DFT-PBEsol predicts that the (001) surface of PtCuAl4 (C2/m) (slab thickness = 14.1 Å) has a specific surface energy of 1.91 J m⁻².

DFT-PBEsol gives Fe2Co2Al7 (C2/m) an a-axis length of 6.106 Å, a unit-cell edge length b of 7.385 Å and a c-axis length of 6.438 Å.

DFT-HSE06 predicts that Mg4Rh2Ag3 (P-3m1) has a calculated VBM–CBM gap of 0.00 eV.

DFT-r2SCAN gives zirconium silicate (C2/c) a V/N of 9.9 Å^3/atom. When ZrSiO4 (I41/amd) is measured, the volume is 10.86 Å³/atom (diffraction).